[rVV10] CuCd(SeO₃)₂ (space group P2₁/c, monoclinic): spin moment of copper = 0.59 Bohr magnetons
[r2SCAN+D3] francisite (BiCu₃O₂(SeO₃)₂Cl): spin moment of copper = 0.68 Bohr magnetons
[B3LYP] triclinic CuWO4 (space group P-1): spin moment of copper = 0.74 Bohr magnetons [experimental value: ordered moment 0.67 μB (triclinic cuproscheelite, for Cu)]
[PBE0] Tl-2212 (Tl-2212): spin moment of copper = 0.65 Bohr magnetons
[r²SCAN] tolbachite (copper(II) chloride) (space group C2/m, monoclinic): spin moment of copper = 0.56 Bohr magnetons [experimental value: ordered moment 0.5 μB (for Cu, at 2 K, by neutron diffraction, on a powder)]
[r2SCANh] CaCuP₂O₇ (space group P2₁/c, monoclinic): spin moment of copper = 0.77 Bohr magnetons
[r²SCAN] CuSO4 (space group Pnma): spin moment of copper = 0.70 Bohr magnetons [experimental value: ordered moment 1 μB (powder, for Cu, neutron diffraction)]
[PBEsol] Ba2YCu4O8 (space group Cmmm): spin moment of copper = 0.00 Bohr magnetons
[AM05] Cu₄O₃ (space group I4₁/amd, tetragonal): spin moment of copper = 0.24 Bohr magnetons [experimental value: ordered moment 0.46 μB (for Cu, on Cu²⁺, the only magnetic site, by neutron diffraction, on a natural single crystal)]
[PBEsol] Sr₂CuO₂Br₂ (space group I4/mmm, tetragonal): spin moment of copper = 0.00 Bohr magnetons
[vdW-DF3-opt2] dioptase (CuSiO₃·H₂O): spin moment of copper = 0.60 Bohr magnetons
[PBE] Ca2CuO3 (space group Immm): spin moment of copper = 0.27 Bohr magnetons [experimental value: ordered moment 0.1 μB (for Cu, approximate value)]